Computed values

According to HSE06+D3, CaMn2O4 in Pbcm has a theoretical band gap of 3.8 eV.

At the BLYP level, anti-La2O3-type Mg3Sb2 shows a volume of 28 Å³ per atom. Experiment gives it a volume of 26.18 Å³/atom (diffraction).